Calculated properties

formula	space group	system	method	magnetic moment [Bohr magnetons per atom]	measured
NiFe	Pm-3m, No. 221	at a pressure of 5 GPa	revPBE	1.74	Fe0.5Ni0.5 (alloy, Fm-3m) at ambient pressure: saturation moment per atom = 1.65 μB (magnetisation)
Mn2Te3	R-3c, No. 167	(0001) in-plane biaxial strain of +0.8%	r2SCAN meta-GGA	0.00	-
full-Heusler MnCo2Si	-	at a pressure of 7.5 GPa	DFT (PBEsol)	1.25	MnCo2Si (Heusler L2_1, Fm-3m) at ambient pressure: saturation moment per atom = 1.25 μB (low temperature magnetometry)
CoNi7Al8	Pmmm, No. 47	(001) in-plane biaxial strain of -1%	DFT (PBE)	0.04	-
EuCdO2	P6_322, No. 182	-	PBE+U	1.75	-
NiPd	R-3m, No. 166	-	r2SCAN meta-GGA	0.55	-
barium vanadium trisulfide (BaVS3)	P6_3/mmc, No. 194	+4.5% shear, axes [0001] and [1-100]	DFT (PBEsol)	0.14	-
Fe3MnNi2B6	Amm2, No. 38	-	DFT (PBE)	0.52	-
vanadium(II) oxide (VO)	I-4m2, No. 119	with the lattice vectors of FeO	DFT-LDA	0.00	-
VSe2	-	sheet, on the lattice of TaSe2	PW91	0.34	-
ReAg2Cl6	R-3, No. 148	(0001) in-plane biaxial strain of -2.4%	DFT-LDA	0.33	-
RuNbO4	Cmmm, No. 65	+1.6% strain applied along the [100] axis	DFT (PBE)	0.17	-
InFe2GaO6	P-3m1, No. 164	(10-10) in-plane biaxial strain of -0.75%	DFT (PBE)	0.53	-
hcp cobalt metal	-	-	r2SCAN meta-GGA	1.76	saturation moment per atom = 1.715 μB (extrapolated to 0 K)
Sn2FeNbO6	P4/mmm, No. 123	-	DFT (PBE)	0.26	-
spinel ZnNi2O4	-	-	WC	0.29	-